Calculations on TbTiSi [P4/nmm] with r2SCAN yield a ΔH_f of -0.73 eV per atom.
With r2SCAN, we obtain for gadolinium yttrium arsenide (GdY₂As₂) [Immm] a ΔH_f of -1.34 eV per atom.
Calculations on barium tantalum sulfide (Ba₅Ta₄S₁₅) [P6₃/mmc] with HSEsol yield a ΔH_f of -1.68 eV per atom.
Calculations on CdSnSeBr₂ [Pnma] with r²SCAN+rVV10 yield a ΔH_f of -0.71 eV per atom.
Calculations on UNiSi [Pnma] (no spin) with r2SCAN yield a ΔH_f of -0.37 eV per atom.
With r2SCAN, we obtain for copper gold oxide (CuAuO₂) [P2₁/c] a ΔH_f of -0.38 eV per atom.
With r²SCAN+rVV10, we obtain for Hg₂Cd₅S₆Cl₂ [Imm2] a ΔH_f of -0.70 eV per atom.
With r²SCAN+rVV10, we obtain for Mo2(OH)Cl5 [Pm] a ΔH_f of -1.22 eV per atom.
With PBE, we obtain for the Li-Ga compound Li₂Ga [Cmcm] a ΔH_f of -0.30 eV per atom. Experimentally, it has a formation enthalpy of -73.8 kJ/mol, or -0.255 eV per atom (by direct reaction calorimetry).
Calculations on KGaF4 [I-42m] with r²SCAN+rVV10 yield a ΔH_f of -2.93 eV per atom.
Calculations on SnAs₂S₅ [C2] with PBE yield a ΔH_f of -0.19 eV per atom.
Calculations on BeGeN₂ [P4₁2₁2] with r2SCAN yield a ΔH_f of -0.72 eV per atom.